We ran PBE+D3(BJ) on 2H-silver (ε_biax = -2.4% in the (0001) plane) and found that its calculated band gap E_g is 0.0 eV. When unstrained Ag (Fm-3m) is measured, the band gap is 0 eV (a metal, no gap). We ran r2SCAN meta-GGA on HgTl2Te4 (I-4) and found that its formation enthalpy is -0.2 eV/atom. When beta-Ti3Au (Pm-3n) (+0.8% biaxial strain in the (001) plane) is calculated with r2SCAN meta-GGA, the average volume per atom is 17 Å3/atom. Experimentally, unstrained Ti3Au (Pm-3n) has a volume of 16.54 Å³/atom (diffraction). We ran HSE03 on pyrochlore lutetium titanate and found that its calculated smallest direct gap is 3.990 eV. When CdSnO3 (R32) (+1.5% biaxial strain in the (0001) plane) is calculated with r2SCAN meta-GGA, the average volume per atom is 13 Å3/atom. When orthorhombic VWC2 (Pmm2) is calculated with DFT (PBEsol), the formation enthalpy is -0.2 eV/atom. We ran DFT (PBEsol) on a sheet of In2GaSe3 (+1% uniaxial strain along a shortest lattice vector) and found that its calculated band gap E_g is 1.6 eV. We ran r2SCAN meta-GGA on orthorhombic WTa2CN2 (Amm2) (ε_biax = +0.8% in the (100) plane) and found that its near-Fermi-level density of states (DOS, window half-width ≈ 0.2 eV) is 0.045 states/eV per atom.